Simulation summary

- chalcopyrite InAgS2 (I-42d): PBEsol volume 23.9 Å³/atom; vs lab value: volume = 24.16 Å³/atom (diffraction)
- AlNi2 (Cmc2_1), at 10 GPa: r2SCAN volume 11.1 Å³/atom
- Cr2AlY6N3 (C2/m): r2SCAN (remark: not the ground state) volume 20.1 Å³/atom
- Sc3GaO (Pm-3m): r2SCAN volume 16.3 Å³/atom
- AlHfB4 (P6/mmm), 1 + 1 superlattice: r²SCAN+SOC volume 9.2 Å³/atom
- AuNi3Ca2 (R-3m): r²SCAN+rVV10 volume 16.3 Å³/atom
- AuAg3Se2 (R-3m): r2SCAN volume 29.0 Å³/atom; vs lab value: AuAg3Se2 (I4132): volume = 20.52 Å³/atom (diffraction)
- hexagonal ZnSe, +1% uniaxial strain along [1-100]: PET-MAD-S 1.6 (machine-learned potential) volume 22.9 Å³/atom; vs lab value: unstrained ZnSe (P63mc): volume = 22.39 Å³/atom (diffraction)
- Zn2CdMgSe2S2 (C2), -1.5% biaxial strain in the (001) plane: HSE06 volume 23.2 Å³/atom
- Zn6Pd3ZrHf2 (Imm2): PBEsol volume 15.6 Å³/atom
- ZnMg3O4 (Pmmm): vdW-DF2 volume 10.2 Å³/atom
- Zn4HfY3 (P4/mmm): HSE06 volume 21.7 Å³/atom